Nb2CN in No. 36, As_N, 1 in 8
functional: DFT-r2SCAN
a: 5.801 Å
cell length b: 6.085 Å
c lattice constant: 5.274 Å
average nearest-neighbor distance at the 6-coordinate dopant site: 2.444 Å
change in average atomic volume: 4.074 %

Mg3BN3 in No. 176
functional: DFT-PBEsol
remark: without LO-TO splitting
highest-frequency Γ mode without LO–TO splitting: 1010 1/cm

Pd3Se2 in No. 155, (0001)-oriented surface, 7.8 Å film
functional: DFT-HSE06
theoretical energy gap: 0.0 eV

Ga3Al4P6As in No. 160, Ga_Al^0 (site 3 of 4), 56-atom cell, from the pure elements
functional: DFT-HSE06
remark: doubtful: it includes the strain energy of another functional's geometry
ΔEf: 0.4 eV

BaAg2VS4 in I222, (010) surface, 10.5 Å film
functional: DFT-PBEsol
net spin moment: 0.1 μB per atom

InAl5N3P3 in No. 156, N_i^0, 48-atom cell
functional: r²SCAN+D3(BJ)+SOC
DOS within ~0.4 eV of EF: 0.121 states/eV per atom

WMo3 in Pm-3n, neutral Mo-on-W antisite, 32-atom cell
functional: DFT-PBEsol
DOS within ~0.4 eV of EF: 0.620 states/eV per atom

AgInTe2 in I-42d, Sc substituting for In, 1 in 8
functional: DFT-r2SCAN
ΔE_sub: -1.7 eV

Hf2Ta3 in No. 12, (001)-oriented surface, 5.8 Å film
functional: DFT-HSE06
remark: doubtful: it includes the strain energy of another functional's geometry
surface energy γ: 2.4 J m⁻²

Na2FeSe2 in No. 72
functional: DFT-PBEsol
remark: not the ground state
highest spin magnetic moment among all atomic sites: 3.192 Bohr magnetons

CsAg3Se2 in No. 12
functional: DFT-HSE06
a: 16.91 Å
cell length b: 4.480 Å
c lattice constant: 9.285 Å
mass per unit volume: 6.299 g/cm³
mean nearest-neighbour (NN) spacing: 2.800 Å
interaxial angle β in the conventional cell: 112.9 degrees
lab value: a = 16.742, b = 4.441, c = 9.097 Å (diffraction, on the paper's own axes)

Cd5Zn2Se7 in Cm, S substituting for Se (site 1 of 7), 1 in 21
functional: DFT-r2SCAN
a: 7.316 Å
cell length b: 4.224 Å
c lattice constant: 24.47 Å
average nearest-neighbor distance at the 4-coordinate dopant site: 2.542 Å
change in average atomic volume: -0.616 %

TiPd14Sn in No. 123, V_Pd^0 (site 4 of 5), 32-atom cell, from the pure elements
functional: DFT-r2SCAN
ΔEf: 1.0 eV

Te2Se in No. 186, sheet, 4 layers
functional: r²SCAN+D3(BJ)
mean nearest-neighbour (NN) spacing: 2.896 Å
z_max − z_min of the atomic positions: 22.53 Å
mean interlayer spacing ⟨d⟩: 6.356 Å

LaAuGaAl2 in No. 44
functional: DFT-PBEsol
theoretical energy gap: 0.0 eV

FeAl3Si2 in Pbcn
functional: DFT-HSE06
heat of formation: -0.1 eV atom⁻¹

ZrMo2O8 in No. 164
functional: DFT (LDA)
remark: doubtful: it includes the strain energy of another functional's geometry
heat of formation: -2.6 eV atom⁻¹

Co2Pt2Ni3 in No. 160, Cu_Ni (site 2 of 3), 8.33% Cu
functional: DFT-PBEsol
DOS within ~0.4 eV of EF: 1.150 states/eV per atom
spin polarization near the Fermi level: -64.10 %
highest spin magnetic moment among all atomic sites: 1.851 Bohr magnetons

CaMgCu in No. 14, (010)-oriented surface, 8.5 Å film
functional: DFT-r2SCAN
surface energy γ: 0.8 J m⁻²

Ga5Al7 in No. 12, V_Al^0 (next to 6 Al and 6 Ga), 36-atom cell, Al-rich
functional: PET-OMat-S (machine-learned potential)
ΔEf: 0.3 eV

IrIn3 in No. 136, Al_In (8-fold site), 1 in 24
functional: BEEF-vdW
remark: doubtful: it includes the strain energy of another functional's geometry
ΔE_sub: -0.4 eV

Ge2SbTe4 in No. 2, I_Te (5-fold site), 1 in 20
functional: DFT-r2SCAN
DOS within ~0.4 eV of EF: 0.317 states/eV per atom

LaFe2Si in No. 160, (11-20)-oriented surface, 7.8 Å film
functional: HSE12s
theoretical energy gap: 0.0 eV

Ga2I3 in P21/c
functional: MACE-MPA-0 (machine-learned potential)
atomic volume: 42 Å³ per atom
lab value: volume 37.40 Å³/atom (diffraction)

TaTiV2Si2 in No. 99
functional: LAK
remark: doubtful: it includes the strain energy of another functional's geometry
formation energy referenced to the P4/nmm phases of TaVSi and TiVSi: -18.39 meV per atom

CoTeBr in No. 12, sheet, 1 layer
functional: rVV10
VBM depth below vacuum: 5.3 eV

AlB3P3As in No. 6, Te_As, 1 in 8
functional: DFT-PBEsol
ΔE_sub: 2.0 eV

MgNiSi in No. 62, (010)-oriented surface, 11.9 Å film
functional: DFT-PBEsol
DOS within ~0.2 eV of EF: 0.419 states/eV per atom

Ta8Ni in No. 139, (110)-oriented surface, 20.2 Å film
functional: DFT-HSE06
remark: doubtful: it includes the strain energy of another functional's geometry
surface energy γ: 2.9 J m⁻²

Ti3AuAl2 in No. 65, (010)-oriented surface, 11.7 Å film
functional: r²SCAN+SOC
surface energy γ: 1.9 J m⁻²

RbYTl2I6 in No. 146
functional: DFT-HSE06
heat of formation: -1.4 eV atom⁻¹

HgGaAlTe4 in No. 82, Ge_Al, 1 in 5
functional: TASK
total spin magnetic moment of the cell: 0.993 Bohr magnetons
highest spin magnetic moment among all atomic sites: 0.136 Bohr magnetons